AuCu3-type ScIn₃ in Pm3̄m was studied in AM05, where its V/N equals 22 Å³ per atom. Measurements on ScIn3 (Pm-3m) find a volume of 22.18 Å³/atom (diffraction). Within DFT (PBEsol), Ge2ZrTiO6 in I4mm is found to have a formation energy per atom of -2.3 eV per atom.